DFT results

MACE-MPA-0 (machine-learned potential) gives Y2SiSe in I41/amd an E_form of -1.35 eV/atom. r2SCAN+D3(BJ)-ATM predicts that Ba2HfPtO6 in Fm-3m has a low-frequency dielectric constant of 18.4. HSE06 predicts that GdTaSbO in P4/nmm has an E_form of -1.71 eV/atom. MACE-MPA-0 (machine-learned potential) predicts that NiAs-type BaO in P63/mmc ((11-20) biaxial strain, ε_∥ = -3%, ε_⊥ = 0) has an E_strained − E_unstrained of 20.04 meV per atom and a ⟨σ_∥⟩ (tension positive) of -5.185 GPa. r2SCAN+D3(BJ) predicts that AlPTeSe3 in P1 has an atomic volume of 27.7 Å3/atom. EAM (force field) gives beta-PdCu an atomic volume of 13.7 Å3/atom. As measured, it has a volume of 13.34 Å³/atom (diffraction). r2SCAN+D3(BJ) gives Zr3PtSe8 in P-3m1 (at 1.5 GPa) a relative volume change of -4.021 %. HSE06 gives TiWGe in I4mm an E_form of -0.25 eV/atom. r2SCAN predicts that CuSc4C2S in P-6m2 has an electronic DOS in a window of about ±0.2 eV centered on the Fermi energy of 0.439 states/eV per atom. r2SCAN predicts that Ga2AlAsSb2 in P3m1 (lattice parameters set to Ga2AlPSb2 values) has a lowest Γ-point phonon frequency excluding acoustic modes (imaginary reported as negative) of 45.52 cm⁻¹. HSE06 gives K3Sc3Te5Se in Cm an E_form of -1.52 eV/atom. SCAN predicts that SrLi in P4/mmm has an electronic DOS in a window of about ±0.4 eV centered on the Fermi energy of 0.902 states/eV per atom.